Calculated properties

| crystal | space group | case | method | remark | result | experimental value |
|---|---|---|---|---|---|---|
| Mn2GaGe | I4mm | (100) surface, 6.8 Å film | PBEsol | doubtful | average DOS within approximately ±0.2 eV of the Fermi level 0.615 states/eV per atom; spin polarization near the Fermi level 41.09 %; largest local magnetic moment (spin contribution) 2.971 Bohr magnetons | - |
| cesium zinc tin telluride Cs2ZnSnTe4 | I-42m, #121 | - | PET-OMat-S (machine-learned potential) | - | average volume per atom 40.6 Å^3/atom | - |
| HfPd9Bi2 intermetallic | P4/mmm, #123 | neutral nitrogen interstitial, vs. pure elements, 24 atoms/cell | rMS-RPBEl | doubtful: it includes the strain energy of another functional's geometry | E_form 1.74 eV | - |
| gallium manganese tungsten oxide Ga2MnWO8 | Cmmm, #65 | (010) face, 10.0 Å thick | HSEsol | - | ionisation energy 8.29 eV | - |
| Ta2Ru3 intermetallic | I4/mmm, #139 | (110) face, 6.7 Å thick | PET-MAD-S 1.6 (machine-learned potential) | - | E_surf 2.76 J m-2 | - |
| Sc4RuIr3 intermetallic | I4/mmm, #139 | hafnium substitutional on scandium, sublattice concentration 1/16 | r2SCAN | - | average DOS within approximately ±0.4 eV of the Fermi level 0.245 states/eV per atom | - |
| rock-salt GaTe | Fm-3m | Ge substituting for Ga, 1 in 27 | LDA | doubtful: it includes the strain energy of another functional's geometry | substitutional energy 0.32 eV | - |
| chalcopyrite copper gallium sulfide | - | tellurium substitutional on copper, sublattice concentration 1/8 | PBEsol | - | substitutional energy 3.16 eV | - |
| FeIrPt6 intermetallic | I4/mmm, #139 | - | PBEsol | - | average DOS within approximately ±0.2 eV of the Fermi level 0.860 states/eV per atom; spin polarization near the Fermi level 7.66 %; Hill shear modulus 108.3 GPa; Hill Young's modulus EH 288.2 GPa; elastic stiffness c11 396.1 GPa; elastic stiffness c12 240.6 GPa | - |
| CsRb4Br5 | Immm | (100) surface, 9.8 Å film | HSE12s | - | ionisation energy 6.31 eV | - |
| Co2NiTe6 | P-31m | sheet, 2 layers | rVV10 | - | WF 4.88 eV | - |
| SrAuAs | P63/mmc | (11-20) surface, 4.5 Å film | TM | - | EA 2.95 eV | - |
| potassium yttrium scandium telluride K2YScTe8 | P422, #89 | - | MS1 | - | average volume per atom 33.9 Å^3/atom | - |
| lanthanum iridium gallium silicide La2Ir4GaSi3 | P-4m2, #115 | neutral missing silicon atom (5-fold site), 30-atom host supercell | r2SCAN | - | average nearest-neighbor outward relaxation at the defect site 0.105 Å; maximum host-atom displacement 0.521 Å | - |
| TaW4S8Se2 | Cm, #8 | - | r²SCAN+D3(BJ) | - | average DOS within approximately ±0.4 eV of the Fermi level 0.221 states/eV per atom | - |
| ordered Sb2S1.5Se1.5 | Pmc2_1, #26 | sheet, 2-layer-thick film | rev-vdW-DF2 | doubtful | EA 4.64 eV | - |
| Hf2CuGe | P21/m | (100) surface, 9.9 Å film | HSE06 | doubtful: it includes the strain energy of another functional's geometry | E_surf 1.76 J m-2 | - |
| Y2PTe | R3m, #160 | - | PBEsol | - | elastic stiffness c33 150.4 GPa; elastic stiffness c44 62.89 GPa; Poisson's ratio (Hill) 0.237 | - |
| sodium bismuth titanate | P4mm, #99 | neutral bismuth self-interstitial, vs. pure elements, 30 atoms/cell | PBEsol | - | E_form 4.70 eV | - |
| K2OsO2F4 | C2/m, #12 | - | HSE06 | doubtful: two programs disagree under PBEsol | length of lattice vector a 9.857 Å; lattice parameter b 6.016 Å; unit-cell edge length c 4.729 Å; average distance from each atom to its closest neighbor 2.092 Å; mean bond length at the K site for 12-fold coordination 2.968 Å | - |
| aluminum chloride | R-3, #148 | - | r²SCAN+D3(BJ) | - | average volume per atom 21.9 Å^3/atom | AlCl3 (C2/m): volume = 22.09 Å³/atom (diffraction) |
| PbSb2O6-type calcium metaantimonate | - | - | HSE06 | - | calculated bandgap 4.79 eV | band gap = 3.6 eV (layered structure) |
| BeZnSi2As4 | I-4 | Hg substituting for Zn, 1 in 4 | LMBJ | - | calculated max. energy gap near EF 1.602 eV; calculated gap between the highest occupied and lowest unoccupied levels 1.602 eV | - |
| elpasolite Rb2NaCrF6 (110) | - | 5.9 Å thick | r²SCAN+rVV10 | - | EA 1.88 eV | - |